Simulation summary

crystal	space group	system	theory	remark	magnetic moment [μB/atom]	experiment
FePt3Ni2	P1, #1	atomic ordering with Cm symmetry	DFT-HSE06	-	1.10	-
MnRuRhGa	R3m, #160	at a pressure of 12 GPa	DFT-HSE06	-	0.00	-
Fe6PtNi	P4/mmm, #123	ordered P4/mmm structure with 67% unlike-atom pairs	DFT-PBEsol	-	2.16	-
Sc2CoGa	P4/mmm	-	MGGAC	-	0.22	-
Mg2NiGaO6	R3	-	DFT-PBEsol	-	0.10	-
MnFeCo20Cu2	Amm2	-	DFT-PBEsol	doubtful	1.24	-
V2TeSe6	C2/m, #12	-	rev-vdW-DF2	-	0.13	-
Hf2Ir2Co2InZn	P-4m2, #115	-	DFT-PBEsol	-	0.14	-
MnCo7	Fm-3m, #225	at a pressure of 9 GPa	WC	-	1.18	-
MgVN2	R-3m	spins alternating (0001) planes	DFT-r2SCAN	-	0.00	-
Sr3TiFe2O9	P4/mmm, #123	under uniaxial strain of +0.8% in the [110] direction	TASK	-	0.53	-
Fe3Ge	Fm-3m, #225	FM ordering	DFT-r2SCAN	-	1.78	Fe3Ge (Fm-3m): saturation moment per atom 1.323 μB (saturation magnetisation)
CoNi4Al5	P3m1, #156	at a pressure of 8 GPa	DFT-PBEsol	-	0.10	-
MnAl	P4/mmm, #123	under uniaxial strain of -1.5% in the [001] direction	DFT (LDA)	-	1.01	-
Ti2Cu3	I4/mmm, #139	-	optB88-vdW	-	0.17	-
Ba3IrO6	C2/m, #12	ε_biax = +2.4% in the (010) plane, all other strains zero	vdW-DF-cx	-	0.30	-
Mn3Co5	Pmm2, #25	under biaxial strain of +4.5% in the (001) plane	OFR2	doubtful	0.51	-
FeCoPtNi	P2/m	+2% biaxial strain in the (100) plane	WC	-	1.37	unstrained FeCoPtNi (alloy, Fm-3m): saturation moment per atom 1.452 μB (50 K, isothermal magnetization)
VPtS4	Cm, #8	120° spin-spiral state	rev-vdW-DF2	-	0.00	-
C10H24N2NiO6	C2, #5	at a pressure of 1 GPa	TASK	-	0.05	-
Mn2FePtPd2	P4mm	+3% uniaxial strain along [110]	LDA (VWN)	not the ground state	2.03	-
TiVO3	R3c, #161	-	DFT-HSE06	not the ground state	0.60	-
VBr2I	Ama2, #40	90° spin-spiral state	rev-vdW-DF2	-	0.00	-
UCoSn5	P4/mmm, #123	-	DFT-r2SCAN	-	0.51	-